Relaxed structures from a DFT study of Ca on Ti's site in TiO2 (I41/amd)

They can include metastable forms and reference structures, such as a clean host or a free molecule. Learned potentials proposed many of the starting structures, and made any amorphous part.

A periodic cell (CaO48Ti23), relaxed in r2SCAN with forces of up to 0.22 eV/Å left:
72
Lattice="0 0 9.58 -7.5551 7.5551 0 -9.4438 -1.8888 4.79" pbc="T T T"
Ti -3.823 2.851 1.245
Ti -7.535 6.382 1.387
O -5.702 2.83 1.644
O -9.419 6.601 1.633
O -7.588 2.886 3.175
O -11.347 6.645 3.191
O -3.861 2.864 3.286
O -7.54 6.629 3.255
Ti -5.67 -0.95 3.605
Ti -5.669 2.805 3.638
Ti -9.472 2.929 3.594
Ti -9.492 6.674 3.625
O -9.447 0.998 3.667
O -5.731 0.932 4.027
O -1.963 0.985 3.978
O -13.226 4.733 4.015
O -5.697 4.715 4.04
O -9.45 4.803 3.953
O -9.4 -1.39 5.165
O -9.425 2.94 5.485
O -5.636 -0.965 5.586
O -13.257 2.848 5.599
O -5.719 2.822 5.631
O -9.47 6.642 5.572
Ca -9.482 0.773 5.893
Ti -1.977 0.975 5.932
Ti -5.666 0.927 6.032
Ti -13.191 4.72 6.005
Ti -9.437 4.731 5.962
Ti -5.668 4.701 6.014
O -3.79 0.945 6.395
O -15.097 4.67 6.448
O -11.314 4.723 6.411
O -7.555 4.757 6.415
O -7.436 0.8 6.508
O -11.5 0.976 6.53
O -1.879 0.957 7.896
O -5.604 0.97 8.046
O -13.189 4.707 7.995
O -9.41 4.786 7.996
O -5.698 4.769 8.022
O -9.45 0.881 8.209
Ti -7.602 0.85 8.366
Ti -11.321 1.005 8.401
Ti -3.784 0.977 8.405
Ti -7.555 4.515 8.37
Ti -15.043 4.674 8.421
Ti -11.293 4.752 8.403
O -7.551 2.778 8.737
O -7.457 -0.989 8.781
O -11.313 2.873 8.804
O -3.742 2.862 8.816
O -11.281 6.632 8.797
O -7.537 6.913 8.983
O -7.549 4.665 10.317
O -7.506 0.927 10.405
O -11.403 0.981 10.42
O -3.77 0.958 10.385
O -15.073 4.703 10.394
O -11.349 4.748 10.376
Ti -7.445 -0.981 10.736
Ti -7.577 2.732 10.844
Ti -11.339 2.849 10.789
Ti -11.294 6.632 10.768
O -9.43 -0.916 10.97
O -9.46 2.886 11.128
O -5.616 -0.944 11.169
O -13.249 2.833 11.214
O -7.535 -0.966 12.682
Ti -9.45 -0.726 12.806
O -11.355 2.909 12.765
Ti -13.227 2.842 13.193

A periodic cell (CaO48Ti23), relaxed in r2SCAN with forces of up to 0.26 eV/Å left:
72
Lattice="0 0 9.58 -7.5551 7.5551 0 -9.4438 -1.8888 4.79" pbc="T T T"
Ti -7.531 6.553 1.177
Ti -3.816 2.817 1.255
O -9.429 6.62 1.58
O -5.691 2.846 1.657
O -7.564 2.766 3.192
O -7.546 6.618 3.154
O -11.345 6.754 3.17
O -3.839 2.812 3.287
Ti -9.441 6.747 3.548
Ti -5.657 -0.938 3.608
Ti -9.318 3.14 3.556
Ti -5.628 2.804 3.661
O -9.665 4.899 3.917
O -5.711 0.934 4.049
O -1.909 1.005 4.004
O -13.134 4.698 3.988
O -5.703 4.722 4.027
O -9.44 -1.108 5.343
O -9.163 3.097 5.429
O -9.376 6.672 5.546
O -5.613 -0.967 5.585
O -13.284 2.83 5.602
O -5.616 2.839 5.633
Ca -9.469 1 5.841
Ti -5.619 0.927 6.042
Ti -1.871 0.992 6.008
Ti -13.203 4.712 5.976
Ti -5.632 4.739 5.993
Ti -9.44 4.821 5.984
O -3.729 0.956 6.423
O -15.096 4.723 6.392
O -11.317 4.722 6.396
O -7.499 4.814 6.414
O -7.403 0.887 6.493
O -11.492 1.022 6.524
O -1.844 0.85 7.968
O -5.65 4.602 8.001
O -13.214 4.707 7.975
O -9.443 4.659 7.96
O -5.588 0.898 8.053
O -9.436 0.943 8.163
Ti -7.588 4.543 8.344
Ti -7.575 0.862 8.352
Ti -3.764 0.947 8.406
Ti -11.281 0.973 8.379
Ti -15.103 4.7 8.384
Ti -11.348 4.766 8.385
O -7.469 6.427 8.676
O -7.523 -0.982 8.806
O -7.5 2.749 8.791
O -3.736 2.816 8.829
O -11.36 2.861 8.807
O -11.281 6.603 8.796
O -7.537 4.676 10.331
O -7.528 0.92 10.421
O -3.793 0.939 10.394
O -11.328 0.972 10.427
O -15.054 4.713 10.381
O -11.345 4.744 10.382
Ti -11.297 2.841 10.702
Ti -7.531 -0.935 10.785
Ti -7.536 2.775 10.776
Ti -11.338 6.621 10.794
O -9.412 -0.97 11.126
O -9.439 2.967 11.135
O -5.66 -0.976 11.205
O -13.147 2.911 11.286
O -7.567 -0.897 12.788
O -11.24 2.548 12.859
Ti -9.436 -1.299 13.078
O -10.315 1.465 13.243
Ti -13.321 2.781 13.223

A periodic cell (CaO96Ti47), relaxed in r2SCAN:
144
Lattice="0 -7.5551 9.58 0 7.5551 9.58 -11.3326 -7.5551 0" pbc="T T T"
O -3.771 -2.828 0.794
Ti -7.526 -4.731 1.234
O -5.633 -4.747 1.615
O -1.887 -0.971 1.646
O -3.753 -4.701 3.175
O -3.798 -0.92 3.193
O -7.482 -4.698 3.254
O -0.001 -0.964 3.266
Ti -9.377 -8.488 3.643
Ti -9.478 -4.717 3.6
Ti -5.668 -4.722 3.613
Ti -5.691 -0.955 3.601
Ti -1.957 -0.929 3.644
O -9.41 -6.612 4.023
O -5.623 -6.622 4.007
O -5.622 -2.828 4.015
O -1.891 -2.827 3.982
O -1.922 0.942 4.023
O -1.914 -4.727 5.55
O -9.394 -8.503 5.596
O -9.406 -4.713 5.648
O -5.684 -4.724 5.597
O -5.664 -0.953 5.588
O -1.938 -0.95 5.598
O -1.927 2.839 5.647
Ti -9.444 -10.395 5.979
Ti -9.428 -6.59 5.991
Ti -5.698 -6.615 5.973
Ti -9.432 -2.836 5.991
Ti -5.661 -2.839 5.995
Ti -1.889 -2.843 5.978
Ti -5.634 0.935 5.974
Ti -1.904 0.964 5.994
O 0 -2.799 6.316
O -7.552 -6.626 6.401
O -3.816 -6.618 6.359
O -3.789 -2.857 6.395
O -7.561 -2.819 6.415
O -3.781 0.926 6.401
O 0 0.921 6.363
O 0.001 4.712 6.408
O -9.437 -10.369 7.948
O -1.906 -6.633 7.86
O -1.894 -2.818 7.948
O -9.437 -6.615 7.973
O -5.664 -6.6 7.98
O -9.47 -2.757 8.005
O -5.669 -2.841 7.989
O -1.894 0.946 7.973
O -5.671 0.952 7.98
O -1.86 4.798 8.006
Ti 0 -2.828 8.338
Ti 0 0.867 8.317
O -11.331 -12.283 8.444
Ti -7.555 -10.411 8.38
Ti -7.551 -6.618 8.394
Ti -3.782 -6.604 8.374
Ti -11.329 -3.011 8.371
Ti -7.554 -2.832 8.391
Ti -3.777 -2.85 8.381
Ti -7.555 0.945 8.375
Ti -3.784 0.943 8.394
O -11.329 -4.759 8.725
O -0.004 -0.934 8.708
O -7.548 -8.51 8.784
O -3.78 -8.495 8.791
O -7.583 -4.722 8.782
O -3.75 -4.732 8.788
O -3.779 -0.951 8.783
O -7.557 -0.944 8.791
O -3.752 2.837 8.783
O -0.021 6.861 8.934
O -11.319 -14.682 9.909
O -11.327 -10.35 10.242
O 0.001 0.914 10.328
O -0.003 4.644 10.34
O -7.527 -10.403 10.365
O -7.557 -6.621 10.367
O -3.786 -6.621 10.357
O -7.555 -2.833 10.373
O -3.812 -2.843 10.364
O -7.545 0.93 10.356
O -3.777 0.937 10.367
Ca -0.002 -4.966 10.676
Ti -0.002 -1.026 10.742
Ti -7.548 -8.518 10.759
Ti -3.787 -8.494 10.775
Ti -7.556 -4.727 10.772
Ti -3.808 -4.728 10.812
Ti -3.786 -0.959 10.76
Ti -7.546 -0.945 10.776
Ti 0 2.704 10.822
Ti -3.778 2.833 10.772
Ti -0.002 6.355 10.988
O -9.44 -8.522 11.158
O -5.663 -8.504 11.184
O -9.453 -4.731 11.163
O -5.701 -4.747 11.197
O -9.446 -0.982 11.225
O -1.894 -0.97 11.159
O -5.67 -0.949 11.186
O -1.881 2.82 11.162
O -9.3 -12.334 11.301
O -2.034 -4.763 11.3
O -0.001 -0.971 12.733
O 0 2.795 12.749
O -7.557 -8.547 12.751
O -7.58 -4.702 12.756
O -3.851 -4.714 12.836
O -3.776 -0.986 12.753
O -7.536 -0.925 12.774
O -0.002 -4.764 12.981
Ti -9.448 -8.524 13.137
Ti -1.884 -0.969 13.139
Ti -9.423 -4.708 13.162
Ti -5.668 -4.724 13.195
Ti -1.864 -4.717 13.18
Ti -5.641 -0.957 13.184
Ti -1.912 2.848 13.16
O -9.395 -6.625 13.512
O -1.937 0.93 13.513
O -9.44 -10.392 13.595
O -5.717 -6.625 13.588
O -9.444 -2.827 13.562
O -5.704 -2.83 13.595
O -1.898 -2.838 13.594
O -9.431 -8.505 15.129
O -9.42 -4.725 15.132
O -1.901 -0.952 15.131
O -5.647 -4.726 15.178
O -5.668 -0.953 15.169
Ti -9.338 -6.636 15.465
Ti -1.994 0.921 15.466
Ti -5.669 -2.84 15.576
Ti -1.897 -2.837 15.572
O -0.001 0.943 15.722
O -7.518 -6.618 15.939
O -7.541 -2.859 15.974
O -3.769 -2.819 15.997
O -9.43 -6.643 17.439
Ti -0.002 1.102 17.548
O -5.662 -2.844 17.57
Ti -3.776 -2.825 17.971
O -7.587 -4.736 18.367

A periodic cell (CaO48Ti23, charge +1, atomic moments summing to 0.9 μB), relaxed in r2SCAN with forces of up to 0.46 eV/Å left:
72
Lattice="0 0 9.58 -7.5551 7.5551 0 -9.4438 -1.8888 4.79" pbc="T T T"
Ti -3.831 2.854 1.249
Ti -7.526 6.282 1.522
O -9.387 6.67 1.632
O -5.707 2.827 1.651
O -7.59 2.93 3.172
O -11.35 6.66 3.186
O -3.866 2.855 3.289
O -7.537 6.539 3.327
Ti -5.669 -0.959 3.614
O -9.415 1.038 3.644
Ti -5.677 2.795 3.641
Ti -9.472 2.975 3.588
Ti -9.518 6.695 3.646
O -5.769 0.921 4.028
O -1.967 0.996 3.98
O -13.213 4.73 4.019
O -9.494 4.829 3.959
O -5.659 4.703 4.052
O -9.376 -1.53 5.096
O -9.407 2.954 5.48
O -5.603 -0.974 5.58
O -5.747 2.809 5.643
O -13.267 2.854 5.607
O -9.469 6.659 5.582
Ca -9.488 0.787 5.878
Ti -2.005 0.997 5.916
Ti -5.684 0.917 6.035
Ti -13.166 4.718 6.009
Ti -9.434 4.741 5.958
Ti -5.659 4.684 6.016
O -3.8 0.948 6.407
O -11.302 4.718 6.423
O -7.551 4.749 6.413
O -7.449 0.691 6.5
O -11.504 0.958 6.52
O -15.11 4.708 6.451
O -1.853 0.947 7.914
O -5.618 0.979 8.046
O -13.175 4.704 7.996
O -9.389 4.84 8.009
O -5.707 4.798 8.039
O -9.456 0.868 8.197
Ti -7.551 4.469 8.344
Ti -7.614 0.83 8.362
Ti -11.331 1.026 8.392
Ti -3.805 0.987 8.407
Ti -15 4.659 8.45
Ti -11.274 4.764 8.415
O -7.563 2.75 8.733
O -7.451 -1.008 8.787
O -11.297 2.886 8.803
O -3.737 2.865 8.814
O -11.285 6.643 8.8
O -7.581 6.961 8.919
O -7.546 4.654 10.314
O -7.501 0.915 10.402
O -11.424 0.994 10.415
O -3.788 0.962 10.383
O -15.078 4.697 10.404
O -11.329 4.764 10.385
Ti -7.419 -0.99 10.724
Ti -7.578 2.716 10.846
Ti -11.34 2.861 10.794
Ti -11.294 6.65 10.767
O -9.434 -0.857 10.902
O -9.459 2.895 11.129
O -5.615 -0.943 11.179
O -13.252 2.841 11.224
O -7.56 -1.022 12.691
Ti -9.441 -0.63 12.684
O -11.351 2.905 12.768
Ti -13.221 2.844 13.198

A periodic cell (CaO96Ti47, charge +1, atomic moments summing to 0.9 μB), relaxed in r2SCAN with forces of up to 0.13 eV/Å left:
144
Lattice="0 -7.5551 9.58 0 7.5551 9.58 -11.3326 -7.5551 0" pbc="T T T"
O -3.673 -2.817 0.798
O -9.892 -6.383 0.885
Ti -7.364 -4.765 1.158
O -9.322 -5.367 1.56
O -5.601 -4.664 1.578
O -1.837 -0.762 1.597
O -7.598 -4.671 3.084
O -11.306 -8.438 3.209
O -3.781 -4.71 3.182
O -3.758 -0.944 3.165
Ti -9.399 -8.503 3.611
Ti -5.699 -4.707 3.6
Ti -1.877 -0.91 3.604
Ti -9.533 -4.738 3.791
O -5.687 -6.601 3.977
O -5.662 -2.833 3.994
O -1.87 -2.811 3.962
O -1.935 0.954 4.048
O -9.368 -6.63 4.052
O -9.428 -8.519 5.606
O -5.716 -4.714 5.556
O -1.895 -4.716 5.55
O -5.633 -0.958 5.569
O -1.881 -0.944 5.584
O -9.447 -4.717 5.654
O -1.921 2.851 5.664
Ti -9.439 -10.411 5.978
Ti -9.425 -6.672 6.027
Ti -5.693 -6.609 5.968
Ti -9.417 -2.778 6.005
Ti -5.647 -2.824 5.989
Ti -1.879 -2.827 5.965
Ti -5.609 0.933 5.958
Ti -1.887 0.953 6.006
O -11.325 -10.384 6.327
O -11.324 -6.603 6.382
O -7.554 -6.628 6.402
O -3.806 -6.565 6.357
O -3.775 -2.859 6.384
O -11.329 -2.774 6.423
O -7.553 -2.824 6.402
O -3.761 0.916 6.4
O -9.442 -10.387 7.943
O -1.899 -6.671 7.906
O -1.88 -2.838 7.948
O -9.432 -6.618 7.991
O -5.664 -6.596 7.959
O -9.45 -2.754 7.994
O -5.654 -2.845 7.976
O -5.648 0.938 7.953
O -1.889 0.989 7.99
O -1.872 4.808 7.998
Ti -11.323 -10.372 8.329
Ti -0.001 0.956 8.342
Ti -7.566 -10.413 8.38
Ti -7.534 -6.622 8.401
Ti -3.778 -6.607 8.373
Ti -7.538 -2.846 8.387
Ti -3.758 -2.849 8.381
Ti -7.517 0.905 8.352
Ti -3.774 0.94 8.399
Ti 0 4.749 8.367
O -0.005 -4.808 8.54
O -0.03 -0.902 8.686
O -7.539 -8.524 8.791
O -3.796 -8.493 8.782
O -11.314 -4.658 8.776
O -7.578 -4.732 8.782
O -3.747 -4.731 8.797
O -7.558 -0.962 8.778
O -3.754 -0.952 8.785
O -3.761 2.84 8.792
O -11.302 -0.751 8.986
O -11.217 -10.283 10.23
O -11.321 -6.606 10.326
O -3.885 -6.62 10.347
O -7.293 0.9 10.325
O -7.663 -10.44 10.37
O -7.52 -6.626 10.37
O -3.753 -2.85 10.363
O -7.533 -2.846 10.362
O -3.795 0.936 10.375
O -0.058 4.696 10.415
Ti -11.318 -8.517 10.725
Ti -7.544 -8.531 10.766
Ti -3.76 -8.482 10.773
Ti -11.31 -4.808 10.778
Ca -0.122 -4.754 10.762
Ti -7.556 -4.734 10.777
Ti -3.842 -4.73 10.802
Ti -11.311 -1.136 10.827
Ti -7.494 -0.962 10.773
Ti -3.755 -0.962 10.769
Ti -3.697 2.835 10.764
O -5.656 -8.574 11.168
O -9.429 -8.456 11.162
O -9.452 -4.714 11.159
O -5.705 -4.718 11.22
O -9.412 -1.015 11.2
O -5.633 -1.04 11.196
O -1.872 -0.964 11.162
O -1.871 2.792 11.174
O -2.098 -4.899 11.35
O -11.32 -8.521 12.732
O -7.542 -8.523 12.748
O -7.592 -4.715 12.761
O -3.759 -0.951 12.763
O -7.531 -0.917 12.755
O -0.003 2.823 12.75
O -3.866 -4.648 12.881
O -11.317 -12.286 13.004
Ti -9.439 -8.512 13.13
Ti -5.66 -8.508 13.153
Ti -9.454 -4.716 13.158
Ti -5.702 -4.709 13.215
Ti -1.958 -4.717 13.234
Ti -5.638 -0.952 13.18
Ti -1.865 -0.954 13.155
Ti -1.903 2.849 13.174
O -9.419 -6.618 13.521
O -1.901 0.941 13.537
O -9.417 -10.388 13.584
O -5.68 -6.622 13.57
O -9.444 -2.825 13.565
O -5.735 -2.817 13.614
O -1.883 -2.829 13.597
O -9.422 -8.498 15.13
O -9.415 -4.729 15.137
O -1.915 -0.936 15.14
O -5.657 -4.722 15.187
O -5.643 -0.934 15.169
Ti -9.324 -6.615 15.485
Ti -1.973 0.937 15.499
Ti -5.669 -2.83 15.583
Ti -1.902 -2.82 15.581
O -11.326 -6.624 15.81
O -7.498 -6.632 15.917
O -7.545 -2.838 15.979
O -3.778 -2.817 15.997
O -9.396 -6.678 17.425
Ti -11.302 -6.557 17.632
O -5.672 -2.858 17.589
Ti -3.782 -2.819 17.976
O -7.599 -4.76 18.346

A periodic cell (CaO96Ti47, charge +1, atomic moments summing to 0.9 μB), relaxed in r2SCAN:
144
Lattice="0 -7.5551 9.58 0 7.5551 9.58 -11.3326 -7.5551 0" pbc="T T T"
O -3.747 -2.816 0.804
Ti -7.531 -4.724 1.232
O -5.638 -4.732 1.611
O -1.853 -0.903 1.652
O -7.492 -4.677 3.247
O -3.765 -4.701 3.174
O -3.798 -0.909 3.189
O -11.33 -8.618 3.358
Ti -9.485 -4.718 3.59
Ti -5.678 -4.71 3.613
Ti -9.338 -8.474 3.679
Ti -1.99 -0.917 3.677
O -9.435 -6.607 4.028
O -5.638 -6.613 4.008
O -5.618 -2.819 4.019
O -1.924 -2.825 3.981
O -1.895 0.948 4.025
O -9.371 -8.497 5.606
O -9.404 -4.711 5.645
O -5.69 -4.715 5.598
O -1.941 -4.716 5.552
O -5.672 -0.945 5.591
O -1.958 -0.943 5.606
O -1.937 2.843 5.646
Ti -9.439 -10.395 5.982
Ti -9.429 -6.575 5.999
Ti -5.712 -6.603 5.97
Ti -9.433 -2.83 5.981
Ti -5.666 -2.83 6
Ti -1.898 -2.84 5.983
Ti -5.624 0.945 5.973
Ti -1.903 0.981 6.003
O -0.002 -2.794 6.308
O -7.554 -6.617 6.404
O -3.82 -6.613 6.362
O -7.574 -2.814 6.421
O -3.799 -2.847 6.4
O -3.781 0.931 6.403
O 0 0.918 6.367
O -0.002 4.675 6.404
O -9.439 -10.347 7.945
O -1.883 -6.651 7.854
O -1.896 -2.802 7.945
O -9.437 -6.619 7.978
O -5.662 -6.587 7.983
O -5.677 -2.839 7.997
O -9.488 -2.712 8.012
O -5.674 0.966 7.983
O -1.897 0.954 7.976
O -1.85 4.831 8.014
Ti 0 -2.794 8.329
Ti 0.001 0.869 8.319
Ti -7.556 -10.407 8.381
Ti -7.552 -6.614 8.401
Ti -3.789 -6.599 8.373
O 0.001 -4.697 8.436
Ti -7.559 -2.825 8.395
Ti -3.781 -2.843 8.381
Ti -7.549 0.95 8.372
Ti -3.784 0.951 8.4
Ti 0 4.508 8.35
O -11.327 -4.776 8.735
O -0.014 -0.927 8.711
O -7.542 -8.505 8.787
O -3.777 -8.486 8.794
O -7.599 -4.711 8.785
O -3.731 -4.729 8.782
O -7.559 -0.936 8.793
O -3.783 -0.944 8.784
O -3.745 2.849 8.785
O -0.036 6.89 8.803
O -11.314 -14.87 9.813
O -11.324 -10.352 10.241
O -11.331 -2.921 10.347
O -7.519 0.935 10.348
O 0.001 0.908 10.339
O -7.545 -10.402 10.365
O -7.554 -6.616 10.369
O -3.806 -6.615 10.351
O -7.585 -2.821 10.381
O -3.801 -2.84 10.364
O -3.781 0.944 10.368
Ca -0.006 -4.967 10.655
Ti -0.003 -1.03 10.743
Ti -7.55 -8.514 10.755
Ti -3.796 -8.484 10.776
Ti -7.558 -4.72 10.775
Ti -3.813 -4.72 10.807
Ti -3.784 -0.954 10.756
Ti -7.533 -0.933 10.774
Ti -0.003 2.688 10.845
Ti -3.782 2.839 10.777
Ti -11.329 -1.288 11.135
O -9.44 -8.52 11.157
O -5.662 -8.509 11.182
O -9.453 -4.733 11.171
O -5.701 -4.731 11.193
O -5.671 -0.954 11.183
O -1.895 -0.971 11.159
O -9.473 -0.909 11.234
O -1.883 2.822 11.171
O -9.308 -12.402 11.294
O -2.033 -4.807 11.291
O -0.001 -0.963 12.731
O -7.556 -8.544 12.752
O -7.572 -4.701 12.756
O -3.848 -4.7 12.83
O -3.778 -0.982 12.754
O -7.533 -0.917 12.771
O -0.002 2.803 12.767
O -0.004 -4.74 12.965
Ti -9.449 -8.529 13.128
Ti -1.883 -0.972 13.131
Ti -5.705 -8.504 13.186
Ti -9.413 -4.694 13.163
Ti -5.667 -4.714 13.196
Ti -1.869 -4.716 13.169
Ti -5.627 -0.952 13.191
Ti -1.924 2.866 13.16
O -9.377 -6.623 13.5
O -1.957 0.932 13.5
O -9.437 -10.389 13.591
O -5.708 -6.616 13.588
O -9.41 -2.825 13.561
O -5.707 -2.822 13.6
O -1.907 -2.834 13.593
O -9.457 -8.501 15.127
O -9.399 -4.718 15.135
O -1.874 -0.945 15.131
O -5.643 -4.718 15.178
O -5.666 -0.945 15.171
Ti -9.308 -6.633 15.429
Ti -2.029 0.925 15.427
Ti -5.669 -2.833 15.581
Ti -1.902 -2.832 15.565
O -0.003 1.033 15.636
O -7.517 -6.612 15.941
O -7.536 -2.854 15.981
O -3.764 -2.807 16.004
O -9.458 -6.667 17.43
Ti -0.003 1.188 17.422
O -5.66 -2.842 17.579
Ti -3.778 -2.819 17.976
O -7.615 -4.733 18.359

A periodic cell (CaO48Ti23, charge +1, net moment 1 μB), relaxed in HSE06 with forces of up to 0.14 eV/Å left:
72
Lattice="0 0 9.58 -7.5551 7.5551 0 -9.4438 -1.8888 4.79" pbc="T T T"
Ti -3.821 2.853 1.25
Ti -7.528 6.268 1.535
O -9.391 6.658 1.65
O -5.698 2.814 1.655
O -7.591 2.929 3.153
O -11.354 6.662 3.18
O -3.868 2.843 3.277
O -7.538 6.489 3.317
Ti -5.675 -0.953 3.614
Ti -5.656 2.79 3.635
Ti -9.476 2.999 3.565
Ti -9.533 6.7 3.644
O -9.429 1.056 3.682
O -5.755 0.92 4.037
O -1.95 0.996 3.989
O -13.237 4.732 4.028
O -9.508 4.835 3.959
O -5.64 4.699 4.065
O -9.387 -1.537 5.118
O -9.427 2.986 5.452
O -5.627 -0.973 5.568
O -5.724 2.804 5.627
O -13.259 2.856 5.596
O -9.455 6.662 5.568
Ca -9.479 0.86 5.889
Ti -2.013 0.994 5.924
Ti -5.682 0.919 6.036
Ti -13.172 4.716 6.006
Ti -9.441 4.746 5.962
Ti -5.656 4.676 6.015
O -3.794 0.936 6.407
O -11.311 4.734 6.428
O -7.554 4.716 6.42
O -7.44 0.737 6.52
O -11.503 0.961 6.537
O -15.117 4.698 6.471
O -1.854 0.981 7.886
O -5.597 0.961 8.037
O -13.181 4.711 7.989
O -9.399 4.797 7.994
O -5.709 4.763 8.022
O -9.453 0.881 8.19
Ti -7.551 4.431 8.335
Ti -7.629 0.812 8.365
Ti -11.323 1.021 8.396
Ti -3.808 0.987 8.407
Ti -11.27 4.758 8.413
Ti -14.992 4.65 8.452
O -7.558 2.735 8.731
O -7.477 -1.009 8.798
O -11.311 2.879 8.807
O -3.745 2.866 8.829
O -11.265 6.636 8.812
O -7.572 7.018 8.945
O -7.543 4.649 10.301
O -7.484 0.918 10.399
O -11.432 0.996 10.4
O -3.769 0.957 10.372
O -15.087 4.695 10.398
O -11.327 4.759 10.37
Ti -7.408 -0.997 10.733
Ti -11.342 2.852 10.79
Ti -11.289 6.643 10.762
O -9.432 -0.819 10.932
Ti -7.567 2.706 10.851
O -9.463 2.875 11.128
O -5.613 -0.953 11.178
O -13.258 2.838 11.234
O -7.557 -0.985 12.672
Ti -9.451 -0.597 12.697
O -11.359 2.914 12.747
Ti -13.226 2.841 13.194

A periodic cell (CaO48Ti23), relaxed in HSE06 with forces of up to 0.24 eV/Å left:
72
Lattice="0 0 9.58 -7.5551 7.5551 0 -9.4438 -1.8888 4.79" pbc="T T T"
Ti -3.816 2.851 1.249
Ti -7.536 6.377 1.379
O -5.699 2.826 1.649
O -9.424 6.596 1.642
O -7.588 2.885 3.158
O -11.348 6.647 3.182
O -7.541 6.615 3.232
O -3.87 2.856 3.278
Ti -5.669 -0.948 3.609
Ti -5.661 2.802 3.635
Ti -9.469 2.943 3.582
Ti -9.496 6.676 3.621
O -9.446 1.005 3.686
O -5.727 0.929 4.04
O -1.954 0.983 3.996
O -13.227 4.73 4.022
O -9.456 4.815 3.957
O -5.688 4.715 4.051
O -9.403 -1.394 5.17
O -9.435 2.964 5.457
O -5.641 -0.968 5.576
O -5.711 2.824 5.617
O -13.25 2.851 5.586
O -9.469 6.647 5.558
Ca -9.479 0.81 5.902
Ti -1.98 0.978 5.94
Ti -5.667 0.927 6.035
Ti -13.191 4.717 6.002
Ti -9.441 4.734 5.955
Ti -5.665 4.701 6.01
O -3.789 0.943 6.404
O -11.317 4.725 6.421
O -7.556 4.737 6.418
O -7.429 0.811 6.526
O -11.504 0.974 6.545
O -15.099 4.663 6.458
O -1.879 0.977 7.888
O -5.591 0.964 8.04
O -13.19 4.709 7.985
O -5.699 4.744 8.008
O -9.409 4.755 7.983
O -9.446 0.887 8.198
Ti -7.608 0.84 8.37
Ti -11.315 1.001 8.403
Ti -3.789 0.976 8.409
Ti -7.555 4.48 8.356
Ti -15.042 4.671 8.417
Ti -11.292 4.75 8.404
O -7.551 2.768 8.743
O -7.466 -0.992 8.797
O -11.316 2.869 8.812
O -3.743 2.861 8.829
O -11.277 6.626 8.81
O -7.545 6.946 9.001
O -7.549 4.669 10.299
O -7.506 0.932 10.399
O -11.404 0.983 10.408
O -3.768 0.955 10.377
O -15.076 4.706 10.382
O -11.35 4.746 10.365
Ti -7.443 -0.982 10.746
Ti -7.573 2.729 10.848
Ti -11.34 2.846 10.788
Ti -11.3 6.628 10.768
O -9.43 -0.902 11.002
O -9.46 2.882 11.13
O -5.62 -0.946 11.179
O -13.252 2.836 11.225
O -7.53 -0.952 12.675
Ti -9.452 -0.702 12.813
O -11.353 2.905 12.753
Ti -13.227 2.838 13.192

A periodic cell (CaO48Ti23, charge +1, net moment 1 μB), relaxed in DD-RSH-CAM with forces of up to 0.11 eV/Å left:
72
Lattice="0 0 9.58 -7.5551 7.5551 0 -9.4438 -1.8888 4.79" pbc="T T T"
Ti -3.817 2.848 1.251
Ti -7.529 6.268 1.52
O -5.699 2.817 1.659
O -9.395 6.639 1.659
O -7.59 2.928 3.137
O -11.356 6.665 3.173
O -3.873 2.842 3.264
O -7.538 6.496 3.292
Ti -5.673 -0.948 3.618
Ti -5.655 2.794 3.635
Ti -9.476 3.002 3.554
Ti -9.534 6.693 3.634
O -9.432 1.064 3.693
O -5.745 0.922 4.049
O -1.952 0.988 4.003
O -13.242 4.73 4.037
O -9.506 4.842 3.955
O -5.643 4.701 4.072
O -9.388 -1.524 5.13
O -9.441 3.013 5.436
O -5.64 -0.972 5.56
O -5.708 2.807 5.614
O -13.245 2.855 5.587
O -9.452 6.665 5.558
Ca -9.474 0.907 5.904
Ti -2.007 0.993 5.931
Ti -5.675 0.918 6.041
Ti -13.177 4.714 6.004
Ti -5.655 4.681 6.012
Ti -9.447 4.759 5.957
O -3.789 0.935 6.417
O -7.554 4.71 6.426
O -11.317 4.75 6.437
O -7.43 0.766 6.538
O -11.507 0.942 6.549
O -15.12 4.677 6.478
O -1.847 0.989 7.879
O -5.586 0.942 8.032
O -13.184 4.711 7.979
O -5.708 4.748 8.008
O -9.399 4.774 7.977
O -9.451 0.88 8.192
Ti -7.551 4.41 8.32
Ti -7.627 0.81 8.374
Ti -11.318 1.004 8.4
Ti -3.804 0.981 8.411
Ti -14.997 4.651 8.447
Ti -11.276 4.75 8.41
O -7.55 2.724 8.749
O -7.484 -1.014 8.809
O -11.318 2.873 8.815
O -3.75 2.862 8.84
O -11.255 6.629 8.826
O -7.569 7.046 8.964
O -7.547 4.654 10.276
O -7.484 0.914 10.393
O -11.429 0.992 10.39
O -3.777 0.951 10.363
O -15.084 4.698 10.387
O -11.329 4.753 10.358
Ti -7.417 -0.995 10.738
Ti -7.563 2.706 10.847
Ti -11.346 2.85 10.785
Ti -11.3 6.636 10.763
O -9.43 -0.824 10.957
O -9.464 2.88 11.138
O -5.618 -0.964 11.189
O -13.258 2.838 11.242
O -7.557 -0.967 12.667
Ti -9.448 -0.581 12.711
O -11.358 2.916 12.733
Ti -13.224 2.84 13.195
